Simulation summary

Q: What does r2SCAN+rVV10 give for SrPo(BO3)2 (R-3, No. 148)?
A: The volume is 13 Å³ per atom.

In the lab, Ba2CuO2I (P21/m) shows a volume of 28.10 Å³/atom (diffraction).
Q: What does r2SCAN+rVV10 give for Ba2CuO2I (R-3m, No. 166)?
A: The volume is 27 Å³ per atom.